{"compound": "NaFeO2", "space_group": "C2/m, no. 12", "method": "PBEsol", "volume [Å³/atom]": 10.4, "experiment": "NaFeO2 (Pna21): volume = 13.60 Å³/atom (diffraction)"}